Calculations on B2 HfRu (space group Pm-3m, #221) with vdW-DF-cx yield an a-axis lattice constant of 3.209 Å. In experiments on it, a = 3.225 Å (diffraction).
With MS2, we obtain for orthorhombic SmCrO3 a formation energy from the elements of -3.01 eV per atom.
Calculations on Ba2YInTe5 (space group Cmc21, #36) with r²SCAN+D4 yield an a-axis lattice constant of 4.552 Å, a b-axis length of 20.326 Å and a c-axis length of 14.245 Å. In the lab, it shows a = 4.514, b = 20.087, c = 14.093 Å (153 K, diffraction, on the paper's own axes).
Calculations on γ-CuBr with PBE+D3 yield a rigidity modulus μ of the isotropic aggregate of 10.7 GPa, an isotropic modulus of elasticity E of 29.9 GPa, a ν_iso of 0.402, a single-crystal elastic constant C11 of 58.4 GPa, a single-crystal elastic constant C12 of 47.1 GPa and a single-crystal elastic constant C13 of 47.1 GPa. Measurements on CuBr (F-43m) find a C11 of 43.5 GPa and a C12 of 34.9 GPa.